Simulation summary

DFT (LDA) gives ordered Cd₀.₅Hg₀.₅I₂ (C2/m) (remark: without LO-TO splitting) a highest zone-center phonon of 137 cm⁻¹. MACE-MPA-0 (machine-learned potential) predicts that B2NP (P3m1) (+1% uniaxial strain along [1-100]) (remark: without LO-TO splitting) has a highest zone-center phonon of 729 cm⁻¹. SevenNet-0 (machine-learned potential) predicts that HfZr₃C₂Ge₂ (Cmm2) (remark: doubtful: it relaxed to a cell whose proportions differ from the given one's by over 8%; without LO-TO splitting) has a highest zone-center phonon of 672 cm⁻¹. PET-MAD-S 1.6 (machine-learned potential) gives zinc silicon nitride (R3m) (remark: without LO-TO splitting) a highest zone-center phonon of 1014 cm⁻¹. PET-OMat-S (machine-learned potential) gives CoMo intermetallic (Pm-3m) (remark: without LO-TO splitting) a highest zone-center phonon of 110 cm⁻¹. Measurements on unstrained SiC (3C (zinc blende), F-43m) find a highest zone-centre phonon of 797.5 cm⁻¹ (292 K, FTIR reflectance). SevenNet-l3i5 (machine-learned potential) gives silicon carbide (R-3m) (ε_[11-20] = +1.6%, uniaxial) (remark: without LO-TO splitting) a highest zone-center phonon of 862 cm⁻¹. DFT-PBE gives PbCdSSe (P6₃mc) (remark: without LO-TO splitting) a highest zone-center phonon of 209 cm⁻¹. PET-OMAD-S (machine-learned potential) gives CdSbGaS4 (I-4) (remark: without LO-TO splitting) a highest zone-center phonon of 324 cm⁻¹. PET-MAD-S 1.6 (machine-learned potential) gives scandium indium aluminum nitride (Sc₂InAlN₄) (Pmmm) (remark: without LO-TO splitting) a highest zone-center phonon of 666 cm⁻¹. MACE-MPA-0 (machine-learned potential) predicts that calcium lead tin oxide (Ca₂PbSnO₆) (P4/mmm) (remark: without LO-TO splitting) has a highest zone-center phonon of 763 cm⁻¹. DFT-PBE gives magnesium titanium tin oxide (Mg₂TiSnO₆) (R3) (remark: without LO-TO splitting) a highest zone-center phonon of 654 cm⁻¹. Experimentally, unstrained AlSb (F-43m) has a highest zone-centre phonon of 319 cm⁻¹ (infrared reststrahlen reflectivity). DFT-PBEsol predicts that aluminum antimonide (-1.2% biaxial strain parallel to (111)) (remark: without LO-TO splitting) has a highest zone-center phonon of 319 cm⁻¹. PET-OMat-S (machine-learned potential) gives niobium tungsten silicide (NbWSi₄) (Amm2) (remark: without LO-TO splitting) a highest zone-center phonon of 375 cm⁻¹. SevenNet-l3i5 (machine-learned potential) gives InGaN2 (P3m1) (-1% biaxial strain in the (0001) plane) (remark: without LO-TO splitting) a highest zone-center phonon of 613 cm⁻¹. SevenNet-l3i5 (machine-learned potential) predicts that SnGe₄C (C2) (remark: without LO-TO splitting) has a highest zone-center phonon of 535 cm⁻¹. PET-OMAD-S (machine-learned potential) gives ZrTaSiGe (Pmm2) (remark: without LO-TO splitting) a highest zone-center phonon of 370 cm⁻¹. GFN1-xTB (tight binding) gives SnSi3 (Fmm2) (+3.6% shear strain between [100] and [001]) (remark: without LO-TO splitting) a highest zone-center phonon of 474 cm⁻¹. DFT-r2SCAN gives Sc2InN3 (P-3m1) (-1% uniaxial strain along [0001]) (remark: without LO-TO splitting) a highest zone-center phonon of 637 cm⁻¹. PBE+D3(BJ) gives SnPtS4 (P2/m) (-1% biaxial strain in the (100) plane) (remark: without LO-TO splitting) a highest zone-center phonon of 337 cm⁻¹. DFT-PBEsol predicts that calcium telluride (P6₃/mmc) (remark: without LO-TO splitting) has a highest zone-center phonon of 251 cm⁻¹. PET-OMat-S (machine-learned potential) gives a sheet of As (remark: without LO-TO splitting) a highest zone-center phonon of 299 cm⁻¹. DFT-PBEsol predicts that B3AlP2As2 (Cm) (remark: without LO-TO splitting) has a highest zone-center phonon of 726 cm⁻¹. PET-MAD-S 1.6 (machine-learned potential) gives CaAgScN2 (R3m) (remark: without LO-TO splitting) a highest zone-center phonon of 496 cm⁻¹. PET-OMat-S (machine-learned potential) predicts that Co2RhAl (Immm) (remark: without LO-TO splitting) has a highest zone-center phonon of 364 cm⁻¹. As measured, Ba2CaMoO6 (Fm-3m) has a highest zone-centre phonon of 802 cm⁻¹ (powder, Raman). SevenNet-0 (machine-learned potential) gives Ba2CaMoO6 (Fm-3m) (remark: without LO-TO splitting) a highest zone-center phonon of 776 cm⁻¹. CHGNet 0.3.0 (machine-learned potential) predicts that hafnium tungsten oxide (HfWO₄) (I-4m2) (remark: doubtful: it relaxed to a cell whose proportions differ from the given one's by over 8%; without LO-TO splitting) has a highest zone-center phonon of 496 cm⁻¹. DFT-r2SCAN gives AgAlSSe (R3m) (remark: without LO-TO splitting) a highest zone-center phonon of 548 cm⁻¹. DFT-PBE predicts that barium strontium zinc germanide (BaSrZn₂Ge₂) (P-6m2) (remark: without LO-TO splitting) has a highest zone-center phonon of 190 cm⁻¹. PET-OMat-S (machine-learned potential) gives tantalum niobium vanadium nitride (TaNb₂V₃N₆) (Pm) (remark: without LO-TO splitting) a highest zone-center phonon of 702 cm⁻¹. MACE-MPA-0 (machine-learned potential) gives lithium germanide (Li₃Ge) (Fm-3m) (remark: without LO-TO splitting) a highest zone-center phonon of 374 cm⁻¹. DFT-PBE predicts that SrCaNCl (R3m) (remark: without LO-TO splitting) has a highest zone-center phonon of 397 cm⁻¹. DFT-PBEsol gives CuAu-ordered Al₀.₅Ga₀.₅N (+1% biaxial strain parallel to (001)) (remark: without LO-TO splitting) a highest zone-center phonon of 673 cm⁻¹.